spinel cobaltosic oxide / r2SCAN+D4 / spin moment of cobalt: 2.33 μB [expt.: ordered moment = 3.02 μB (normal spinel, for Co)]
Co2FeGa (Fm-3m) / rev-vdW-DF2 / spin moment of cobalt: 1.21 μB / spin moment of iron: 2.76 μB
Co2Al5 (P63/mmc) / PBE+D3 / spin moment of cobalt: 0.00 μB
olivine dicobalt silicate / PBE+D3 (remark: D3 may have made this false) / spin moment of cobalt: 2.44 μB [expt.: ordered moment = 3.3 μB (olivine, for Co, neutron diffraction)]
Na7Co2O6 (C2/c), on the r2SCAN structure / PBEsol with its own U and V / spin moment of cobalt: 2.63 μB
LuCo3B2 (P6/mmm) / HSE06 hybrid DFT / spin moment of cobalt: 1.33 μB
trirutile cobalt(II) tantalate / revPBE / spin moment of cobalt: 2.51 μB
cobalt monoboride (Pnma) / PBE0 / spin moment of cobalt: 0.00 μB
ilmenite-type cobalt titanium trioxide / revPBE+D3 (remark: D3 may have made this false) / spin moment of cobalt: 2.43 μB [expt.: ordered moment = 3.08 μB (ilmenite, for Co, 1.5 K, neutron powder diffraction)]
Heusler GaTiCo₂ / r2SCAN+D4 / spin moment of cobalt: 1.15 μB
Heusler FeCo₂Si / HSE06+D3 / spin moment of cobalt: 1.58 μB / spin moment of iron: 3.28 μB [expt.: ordered moment = 1.2 μB (L2_1 full Heusler, for Co, 300 K, XMCD at L2), ordered moment = 2.6 μB (L2_1 full Heusler, for Fe, 300 K, XMCD at L2)]
inverse spinel cobalt gallate (Imma) / BLYP / spin moment of cobalt: 2.46 μB
Ga₃Co (P4₂/mnm) / r2SCAN+rVV10 / spin moment of cobalt: 0.00 μB
SnMnCo₂ (Fm3̄m) / PBE+D3 / spin moment of cobalt: 1.00 μB / spin moment of manganese: 3.10 μB [expt.: ordered moment = 0.75 μB (L2_1, for Co), ordered moment = 3.6 μB (L2_1, for Mn)]
FeSi-type cobalt monosilicide / B3LYP / spin moment of cobalt: 0.00 μB
full-Heusler FeCo₂Ge / r2SCANh / spin moment of cobalt: 1.58 μB / spin moment of iron: 3.24 μB [expt.: ordered moment = 2.56 μB (for Fe, 5 K, powder neutron diffraction)]
double perovskite WCoBa₂O₆ / r2SCAN+D4 / spin moment of cobalt: 2.60 μB [expt.: ordered moment = 2 μB (cubic double perovskite, rock-salt ordered, powder, for Co, 2 K, neutron diffraction)]
Sr2Co2O5 (Ima2) / revPBE+D3 / spin moment of cobalt: 2.46 μB / spin moment of oxygen: 0.34 μB [expt.: ordered moment = 3.12 μB (for Co, give or take 0.13, the larger of two, on the octahedral site, at 10 K, by neutron diffraction, on a powder)]
CoLaGe₃ (I4mm) / MS2 / spin moment of cobalt: 0.00 μB
Heusler AlTiCo₂ / r2SCAN meta-GGA / spin moment of cobalt: 1.11 μB [expt.: ordered moment = 0.35 μB (for Co)]
trogtalite (cobalt diselenide) / optB86b-vdW / spin moment of cobalt: 0.10 μB
CoBaF₄ (Cmc2₁) / HSE06 hybrid DFT / spin moment of cobalt: 2.63 μB [expt.: ordered moment = 3.4 μB (for Co, 4.7 K)]
cubic Laves phase Co₂Ta / revTPSS / spin moment of cobalt: 0.36 μB
spinel cobalt(II) chromite / DFT-LDA / spin moment of cobalt: 2.01 μB / spin moment of chromium: 2.08 μB
orthorhombic cobalt monophosphide / HSE06+D3 / spin moment of cobalt: 0.38 μB
cobalt(II,III) sulfide (Fd3̄m) / r2SCAN meta-GGA / spin moment of cobalt: 2.00 μB
CoBr2 (P-3m1) / vdW-DF-cx / spin moment of cobalt: 2.42 μB [expt.: ordered moment = 2.8 μB (for Co, neutron diffraction)]
hcp Co (P63/mmc) / HSE06 hybrid DFT / spin moment of cobalt: 2.25 μB [expt.: ordered moment = 1.71 μB (powder, for Co)]
copper cobalt tin sulphide (I4̄2m) / optB86b-vdW / spin moment of cobalt: 1.88 μB
dicobalt boride (I4/mcm) / PBE+D3 / spin moment of cobalt: 1.00 μB [expt.: ordered moment = 0.81 μB (single crystal, for Co, magnetometry)]
CdCl2-type cobaltous chloride / optB88-vdW / spin moment of cobalt: 2.49 μB [expt.: ordered moment = 3.1 μB (rhombohedral, for Co, neutron diffraction)]
Heusler MnCo₂Si / optB86b-vdW / spin moment of cobalt: 1.06 μB / spin moment of manganese: 2.89 μB [expt.: ordered moment = 0.75 μB (Heusler, for Co), ordered moment = 3.57 μB (Heusler, for Mn)]